We ran PBE+U on Mn2SeSO8 (Amm2) (+2% equibiaxial strain in (001)) and found that its maximum spin magnetic moment on a single atom is 4.691 μ_B.
We ran Tersoff (force field) on CSi3 (P3m1) (+1% [0001] uniaxial strain) (remark: without LO-TO splitting) and found that its maximum zone-center phonon frequency (no LO-TO splitting) is 844 cm⁻¹.
We ran PET-MAD-S 1.6 (machine-learned potential) on ZrMoN2 (P-6m2) (-0.75% equibiaxial strain in (0001)) and found that its E(ε) − E(0) is 2.078 meV per atom and its average of the two in-plane principal stresses (tension taken as positive) is -4.014 GPa.
We ran MACE-MPA-0 (machine-learned potential) on Ba3AlAs3 (Cmce) and found that its atomic volume is 33.1 A^3/atom. Experiment gives Ba3AlAs3 (Cmce) a volume of 32.33 Å³/atom (200 K, diffraction).
When ZrNbBSi (R3m) is calculated with PW91, the density of states N(E) averaged over approximately EF ± 0.2 eV is 0.381 states/eV per atom and the ⟨vF⟩ is 3.810 10⁵ m/s.
When ZrFe6Ge6 (P6/mmm) is calculated with PBEsol, the magnetic moment is 0.84 μ_B/atom.
We ran HSE06@PBE on InGa3Al2N6 (P3m1) (-1.2% equibiaxial strain in (0001)) and found that its computed band gap is 1.92 eV.
When K2Fe3TiF12 (C2/m) is calculated with PBE+U, the atomic volume is 16.7 A^3/atom.
When SnPbBr4 (P2/m) (under +3.6% shear between [010] and [001]) is calculated with rev-vdW-DF2, the average electron effective mass is 0.39 mₑ.
We ran r2SCAN on LiGaSe2 (I-42d) (remark: doubtful: it includes the strain energy of another functional's geometry) and found that its E_form is -1.06 eV atom⁻¹.
We ran WC on wurtzite zinc oxide (P63mc) (-3% equibiaxial strain in (0001)) and found that its lowest ω_opt(Γ) (< 0 if imaginary) is 104.9 cm⁻¹.
When Hf4ZrN5 (I4/m) (-0.8% biaxial strain in the (001) plane) is calculated with r2SCAN, the atomic volume is 11.5 A^3/atom.
When HfSnSi2O8 (P2) (+2% equibiaxial strain in (010)) is calculated with r2SCAN, the E(ε) − E(0) is 6.848 meV per atom and the average of the two in-plane principal stresses (tension taken as positive) is 5.289 GPa.
When Lu3Mn3Ga2Si (P-6) (FM ordering) is calculated with PBEsol, the computed band gap is 0.00 eV.
When Pd (palladium) (Fm-3m) (-2% equibiaxial strain in (110)) is calculated with MEAM (force field), the atomic volume is 14.5 A^3/atom. Experimentally, unstrained Pd (Fm-3m) has a volume of 14.75 Å³/atom (diffraction).
We ran PBE on SnWO5 (Pm) and found that its atomic volume is 14.1 A^3/atom.
When Co3NiSi8 (Cmmm) (at 15 GPa) is calculated with PBE, the atomic volume is 12.1 A^3/atom.
When HfPtS4 (P2/m) (+1.5% equibiaxial strain in (100)) is calculated with MS2, the hole effective mass (harmonic mean over directions) is 0.760 mₑ.
When Sr2TiSnO6 (I4/m) (+1.2% equibiaxial strain in (001)) is calculated with PBE, the average electron effective mass is 0.60 mₑ.
When 3R-molybdenum diselenide is calculated with rev-vdW-DF2, the atomic volume is 20.5 A^3/atom.
We ran PBE on BiAlO3 (R3m) (+0.75% [11-20] uniaxial strain) and found that its hole effective mass (harmonic mean over directions) is 1.413 mₑ, its E(ε) − E(0) is 0.305 meV per atom and its longitudinal stress in uniaxial tension (+) or compression (−) is 1.310 GPa.
We ran PBEsol on Ga4AlP4As (Imm2) and found that its cell parameter a is 3.881 Å, its lattice parameter b is 3.882 Å, its lattice parameter c is 27.40 Å, its ρ_calc is 4.060 g cm⁻³, its mean nearest-neighbour (NN) spacing is 2.369 Å and its minimum first-shell coordination distance d_min of Al is 2.369 Å.
We ran r2SCAN+D3(BJ) on Rb4Au7Sn2 (R-3m) (+1.5% [0001] uniaxial strain) and found that its density of states N(E) averaged over approximately EF ± 0.4 eV is 0.241 states/eV per atom.
We ran PBEsol on YLaAl2O6 (P21/c) (at the lattice parameters of YLuAl2O6) and found that its hole effective mass (harmonic mean over directions) is 1.475 mₑ.